derived from a Pourbaix diagram (r²SCAN+U, with tabulated energies of ions and oxides) predicts that BaMn2O3 (space group Immm, No. 71) has a max. ΔG_pbx per Mn atom (pH 0, 1.23 to 1.8 V) of 4.34 eV.